Calculated properties

[r2SCAN] NbPdSi (space group Pnma, No. 62): modulus of rigidity (G) = 90 GPa, Young's modulus E = 235 GPa
[r2SCAN] Sc5TaN6 (space group C2/m, No. 12): modulus of rigidity (G) = 183 GPa, Young's modulus E = 436 GPa
[r2SCAN+rVV10] NiAgBi2 (space group P-3m1, No. 164): modulus of rigidity (G) = 29 GPa, Young's modulus E = 77 GPa
[r2SCAN] Hf2Zr6Pd3Ag (space group P4/mmm, No. 123): modulus of rigidity (G) = 50 GPa, Young's modulus E = 132 GPa
[r2SCAN] CrCu48Sn15 (space group Fmm2, No. 42): modulus of rigidity (G) = 44 GPa, Young's modulus E = 119 GPa
[r2SCAN] M′-NdTaO4: modulus of rigidity (G) = 72 GPa, Young's modulus E = 187 GPa
[r2SCAN+rVV10] La2AlTe (space group Cmcm, No. 63): modulus of rigidity (G) = 30 GPa, Young's modulus E = 76 GPa
[r2SCAN+rVV10] Sc2SiSe (space group R-3m, No. 166): modulus of rigidity (G) = 49 GPa, Young's modulus E = 123 GPa
[r2SCAN] spinel MgFe2O4: modulus of rigidity (G) = 69 GPa, Young's modulus E = 183 GPa; vs experimental value: MgFe2O4 (alloy, Fd-3m): shear modulus 80.1 GPa (ultrasonics at 300 MPa)
[r2SCAN] Pt6ZnSb (space group Fm-3m, No. 225): modulus of rigidity (G) = 60 GPa, Young's modulus E = 165 GPa
[r2SCAN] Li3CuO3 (space group P42/mnm): modulus of rigidity (G) = 38 GPa, Young's modulus E = 98 GPa
[r2SCAN] Li3Rh2In3 (space group R3m, No. 160): modulus of rigidity (G) = 34 GPa, Young's modulus E = 90 GPa
[r2SCAN] Zn2AlAsS2 (space group P3m1): modulus of rigidity (G) = 39 GPa, Young's modulus E = 99 GPa
[r2SCAN+rVV10] U2C2Se (space group C2/c, No. 15): modulus of rigidity (G) = 64 GPa, Young's modulus E = 156 GPa
[r2SCAN] half-Heusler MgPdSb (space group F-43m): modulus of rigidity (G) = 34 GPa, Young's modulus E = 90 GPa
[r2SCAN] Ru2VIn (space group P4/mmm): modulus of rigidity (G) = 92 GPa, Young's modulus E = 241 GPa